Calculated properties

SnPb₃CGe₃ in No. 156 by DFT-PBEsol (remark: without LO-TO splitting) -> highest phonon wavenumber at q = 0 (without LO–TO splitting) 443 cm^-1
cubic gallium(III) antimonide by DFT-PBEsol (remark: without LO-TO splitting) -> highest phonon wavenumber at q = 0 (without LO–TO splitting) 220 cm^-1; vs lab value: highest zone-centre phonon = 225.6 cm⁻¹ (zinc blende, Raman scattering)
CsZnAs in No. 12, pressure: 4 GPa by DFT-PBEsol (remark: without LO-TO splitting) -> highest phonon wavenumber at q = 0 (without LO–TO splitting) 282 cm^-1
Pb2SnBr6 in R-3m, at 1 GPa by DFT (LDA) (remark: without LO-TO splitting) -> highest phonon wavenumber at q = 0 (without LO–TO splitting) 167 cm^-1
SrCaNI in No. 160 by DFT-PBEsol (remark: without LO-TO splitting) -> highest phonon wavenumber at q = 0 (without LO–TO splitting) 367 cm^-1
AgHg₂GaS₄ in No. 121, +2% equibiaxial strain in (001), other strain components zero by DFT-PBEsol (remark: without LO-TO splitting) -> highest phonon wavenumber at q = 0 (without LO–TO splitting) 309 cm^-1
Rb₃AgO₂ in No. 72 by DFT-PBEsol (remark: without LO-TO splitting) -> highest phonon wavenumber at q = 0 (without LO–TO splitting) 432 cm^-1
CuSn₂ in No. 140 by hybrid DFT (HSE06) (remark: without LO-TO splitting) -> highest phonon wavenumber at q = 0 (without LO–TO splitting) 137 cm^-1